compound  space group  system  method  remark  result  expt.
Ca$_2$MnPd$_9$  No. 123  neutral palladium monovacancy (V$_{\mathrm{Pd}}$) (site 3 of 4), supercell size: 24 atoms  SOGGA11  -  N(E) within ~0.4 eV of E$_F$ 0.805 states/eV per atom; spin polarization P close to the Fermi level 0.69 %; net magnetic moment of the simulation cell (spin only) 9.056 μB; highest spin magnetic moment among all atomic sites 3.862 μB  -
Ag$_8$MgSr$_3$  No. 8  -  r2SCAN+D3(BJ)  -  N(E) within ~0.4 eV of E$_F$ 0.477 states/eV per atom  -
Ag$_2$FeLa$_5$  No. 55  -  MS-PBEl  -  N(E) within ~0.4 eV of E$_F$ 1.094 states/eV per atom  -
GaGeMg$_2$  No. 11  neutral germanium monovacancy (V$_{\mathrm{Ge}}$), supercell size: 32 atoms  r²SCAN  -  N(E) within ~0.4 eV of E$_F$ 0.240 states/eV per atom  -
Fe$_3$Ni$_4$Pt  No. 139  -  optB86b-vdW  -  N(E) within ~0.4 eV of E$_F$ 0.897 states/eV per atom; spin polarization P close to the Fermi level -57.97 %; highest spin magnetic moment among all atomic sites 2.801 μB  -
Au$_9$Mg$_2$Zn  No. 123  neutral gold monovacancy (V$_{\mathrm{Au}}$) (site 1 of 4), supercell size: 24 atoms  HSEsol  -  N(E) within ~0.4 eV of E$_F$ 0.220 states/eV per atom  -
ZrTi2N3  P-3m1  neutral Zr vacancy, 48-atom cell  r²SCAN  -  N(E) within ~0.4 eV of E$_F$ 0.367 states/eV per atom  -
CoRu$_5$W$_2$  No. 38  -  SCAN+rVV10  -  N(E) within ~0.4 eV of E$_F$ 0.867 states/eV per atom  -
Br$_{12}$CSc$_7$  No. 146  bismuth dopant on a scandium site (Bi$_{\mathrm{Sc}}$) (6-fold site), dopant: Bi, 7.14%  r²SCAN  doubtful: a missing or small moment may come from starting with too little spin, or none  N(E) within ~0.4 eV of E$_F$ 0.391 states/eV per atom  -
IrO$_4$Y  No. 14  sulfur dopant on an oxygen site (S$_{\mathrm{O}}$) (site 1 of 4), 1 of 32 replaced  MS-PBEl  -  N(E) within ~0.4 eV of E$_F$ 0.579 states/eV per atom  -
Mg2MnRh3  P4/mmm  -  GGA-PBEsol  -  N(E) within ~0.4 eV of E$_F$ 0.745 states/eV per atom; highest spin magnetic moment among all atomic sites 3.237 μB  -
Ge$_3$PdSr  No. 107  copper dopant on a palladium site (Cu$_{\mathrm{Pd}}$), 1 of 5 replaced  r²SCAN  -  N(E) within ~0.4 eV of E$_F$ 0.305 states/eV per atom  -
Au5In  P4/mmm  Pb substituting for In, 1 in 4  HSE  -  N(E) within ~0.4 eV of E$_F$ 0.277 states/eV per atom  -
V3B2  P4/mbm  Pb substituting for V (6-fold site), 1 in 18  GGA-PBEsol  -  N(E) within ~0.4 eV of E$_F$ 0.443 states/eV per atom  -
Nb4Ru5Ir  P-1  neutral Ir-on-Nb antisite (12-fold site), 30-atom cell  HSE  -  N(E) within ~0.4 eV of E$_F$ 0.453 states/eV per atom  -
AuCu$_4$Gd  No. 216  -  HISS  -  N(E) within ~0.4 eV of E$_F$ 0.342 states/eV per atom; spin polarization P close to the Fermi level -15.31 %; highest spin magnetic moment among all atomic sites 7.108 μB  -
BPt$_4$Sr  No. 191  -  BLYP  -  N(E) within ~0.4 eV of E$_F$ 0.502 states/eV per atom  -
AlSc$_2$Y  No. 123  neutral antisite scandium on the aluminum sublattice (Sc$_{\mathrm{Al}}$), supercell size: 32 atoms  LDA  -  N(E) within ~0.4 eV of E$_F$ 1.293 states/eV per atom  -
LaRh2GaGe  I4mm  Si substituting for Ga, 1 in 5  GGA-PBEsol  -  N(E) within ~0.4 eV of E$_F$ 0.497 states/eV per atom  -
Nb3Ir  Pm-3n  Ag substituting for Ir, 1 in 8  GGA-PBEsol  -  N(E) within ~0.4 eV of E$_F$ 0.816 states/eV per atom  -
Hf3TaFe4  P4/mmm  -  TM  -  N(E) within ~0.4 eV of E$_F$ 0.573 states/eV per atom; spin polarization P close to the Fermi level 50.55 %; highest spin magnetic moment among all atomic sites 0.810 μB  -
GaNi$_2$Si  No. 123  zinc dopant on a nickel site (Zn$_{\mathrm{Ni}}$), 1 of 16 replaced  GGA-PBEsol  -  N(E) within ~0.4 eV of E$_F$ 0.274 states/eV per atom  -
AgAu$_2$  No. 62  -  HSE  -  N(E) within ~0.4 eV of E$_F$ 0.230 states/eV per atom  -
C$_3$SbTi$_4$  No. 194  phosphorus dopant on a carbon site (P$_{\mathrm{C}}$) (site 1 of 2), dopant: P, 16.7%  r²SCAN  -  N(E) within ~0.4 eV of E$_F$ 0.428 states/eV per atom  -
Cu$_3$NiPt$_2$  No. 12  -  GGA-PBEsol  -  N(E) within ~0.4 eV of E$_F$ 0.711 states/eV per atom  -
Cr$_3$Ir  No. 223  cadmium dopant on an iridium site (Cd$_{\mathrm{Ir}}$), 1 of 8 replaced  r²SCAN  -  N(E) within ~0.4 eV of E$_F$ 1.228 states/eV per atom  -
CuPd$_5$Se$_8$  No. 119  -  r²SCAN  -  N(E) within ~0.4 eV of E$_F$ 0.468 states/eV per atom  -
Mn2AlB2  P4/mbm  -  GGA-PBEsol  -  N(E) within ~0.4 eV of E$_F$ 0.541 states/eV per atom; spin polarization P close to the Fermi level 31.89 %; highest spin magnetic moment among all atomic sites 0.479 μB  Mn2AlB2 (Cmmm): ordered moment = 0.71 μB (for Mn, 1.6 K, neutron powder diffraction)
Ge$_4$Nb$_3$Ti$_3$  No. 38  neutral germanium monovacancy (V$_{\mathrm{Ge}}$) (site 2 of 3), supercell size: 40 atoms  HSE  -  N(E) within ~0.4 eV of E$_F$ 0.361 states/eV per atom  -
CY$_5$  No. 166  -  r²SCAN  -  N(E) within ~0.4 eV of E$_F$ 1.148 states/eV per atom  -
ordered Hf$_{0.5}$Zr$_{0.5}$Ir$_3$  No. 123  tungsten dopant on a zirconium site (W$_{\mathrm{Zr}}$), 1 of 4 replaced  HISS  -  N(E) within ~0.4 eV of E$_F$ 0.353 states/eV per atom  -
tetragonal AlPt$_3$  No. 127  tungsten dopant on a platinum site (W$_{\mathrm{Pt}}$) (site 3 of 3), 1 of 24 replaced  AM05  doubtful: the cells may differ in a second way, such as a distortion that only some of them made, so their differences needn't come from the stated change  N(E) within ~0.4 eV of E$_F$ 0.528 states/eV per atom  -